Calculated properties

Nb₇Mo in P4/mmm by HSE06 hybrid DFT -> formation enthalpy -0.04 eV atom⁻¹
HfZrO4 in Cmmm, +2.25% shear strain between [100] and [001] by MACE-MPA-0 (machine-learned potential) -> E(ε) − E(0) 2.101 meV per atom, τ 2.296 GPa
MoPb₂S₄Se₂ in P3̄m1 by r²SCAN+rVV10 (remark: doubtful) -> density of states N(E) averaged over approximately EF ± 0.2 eV 0.484 states/eV per atom
Cu3BiTe4 in P-43m by DFT-LDA -> formation enthalpy 0.00 eV atom⁻¹
argyrodite Li₆PO₅Br, +0.5% equibiaxial strain in (001) by DFT (PBEsol) -> average electron effective mass 0.54 m_e
TaWMo₃ in Cm by MACE-MPA-0 (machine-learned potential) -> volume 16.3 A^3/atom
SrLa2SnO6 in R3 by G0W0+BSE (remark: doubtful) -> lowest direct exciton binding energy 0.552 eV, EX (lowest bright state) 5.156 eV, refractive index at λ = 589 nm from the Bethe–Salpeter equation 2.033
Pt₄NiCu₅ in P4/mmm by EAM (force field) (remark: doubtful: it relaxed to a cell whose proportions differ from the given one's by over 8%; without LO-TO splitting) -> top zone-centre optical mode 272 cm^-1
Hg₂Li₂SrP₂ in R3̄m by rMS-RPBEl -> volume 21.3 A^3/atom
Ta₄VW in Pmma by PET-OMat-S (machine-learned potential) -> volume 17.1 A^3/atom
C₆H₈O₄ in P1, under an applied pressure of 4 GPa by MVS (remark: doubtful) -> hole effective mass mh* harmonically averaged over directions 4.104 m_e
SrMgZnF₆ in P312, +1% biaxial strain in (0001), no Poisson relaxation by r2SCAN meta-GGA -> E(ε) − E(0) 1.042 meV per atom, avg. in-plane stress (+ = tension) 1.782 GPa
YInOS₂ in P4/nmm by OFR2 -> calculated lowest direct bandgap 1.306 eV
cadmium orthosilicate (Cd₂SiO₄) in Pbam by optPBE-vdW -> formation enthalpy -1.80 eV atom⁻¹
Bi₇SbSe₁₂ in Pm, with the lattice vectors of Bi₇SbS₁₂ by HSE12 -> calculated lowest direct bandgap 1.469 eV
Ti₂RuNi₂Ga₅ in P4/mmm by HSE06 hybrid DFT (remark: doubtful: it includes the strain energy of another functional's geometry) -> formation enthalpy -0.49 eV atom⁻¹
AgCu in P4/mmm, -2% uniaxial strain along [100] by DFT (PBEsol) (remark: doubtful) -> ⟨vF⟩ 11.44 10⁵ m/s, uniaxial stress (tension positive) -1.918 GPa
Nb15Co in Cmmm by HSE06 hybrid DFT -> calculated energy gap 0.00 eV
TaCoNiGa in F4̄3m by r2SCAN meta-GGA (remark: doubtful: a missing or small moment may come from starting with too little spin, or none) -> K0 222 GPa
ordered Al₀.₅Ga₁.₅O₃ in R3, +3% equibiaxial strain in (0001) by DFT (PBEsol) -> hole effective mass mh* harmonically averaged over directions 1.618 m_e, E(ε) − E(0) 23.80 meV per atom, avg. in-plane stress (+ = tension) 13.30 GPa
Ti3S4Te2 in P-3m1 by PET-OMat-S (machine-learned potential) (remark: doubtful: it includes the strain energy of another functional's geometry) -> formation enthalpy -1.10 eV atom⁻¹
Nb3CrC2N2 in P3m1 by DFT (PBEsol) -> density of states N(E) averaged over approximately EF ± 0.2 eV 0.520 states/eV per atom, spin polarisation near the Fermi level 12.09 %, largest single-site spin moment (m_max) 1.552 Bohr magnetons
Chevrel-phase Mo₃S₄ by CHGNet 0.3.0 (machine-learned potential) -> volume 19.9 A^3/atom [experiment: volume = 18.99 Å³/atom (diffraction)]
ordered In₀.₅Ga₀.₃₇₅Al₀.₁₂₅As in P4̄m2 by r²SCAN+rVV10 -> average electron effective mass 0.04 m_e
V₇Ru in I4/mmm, uniaxially strained by -3% along [001] by PBEsol+DMFT -> highest long-lived on-site d-electron moment in the paramagnetic (PM) phase 0.277 Bohr magnetons, largest equal-time local magnetic moment of any d shell 1.904 Bohr magnetons, mass enhancement m*/m 1.270
RuN2 in Pnnm by DFT (PBEsol) -> volume 8.8 A^3/atom
LiBSe₂ in I4̄2d by r2SCAN meta-GGA -> formation enthalpy -0.68 eV atom⁻¹
ordered Sr₀.₂₅Ca₀.₇₅Po in Pm3̄m, +1.5% equibiaxial strain in (110) by DFT-LDA -> median optical transition energy 3.982 eV
infinite-layer SrCuO₂ in P4/mmm, under an applied pressure of 2 GPa by r2SCAN meta-GGA -> volume 12.9 A^3/atom
ordered In₀.₂Ga₀.₆Al₀.₂Sb in Cm, uniaxially strained by +3% along [11̄00] by DFT (PBEsol) -> E(ε) − E(0) 5.457 meV per atom, uniaxial stress (tension positive) 1.940 GPa
SrCrF6 in R-3m by HSE06 hybrid DFT (remark: doubtful: the run may have ended in a false, metastable or unconverged electronic or spin state) -> largest single-site spin moment (m_max) 2.094 Bohr magnetons
InB₃NP₃ in Pm by LAK -> density of states N(E) averaged over approximately EF ± 0.2 eV 0.172 states/eV per atom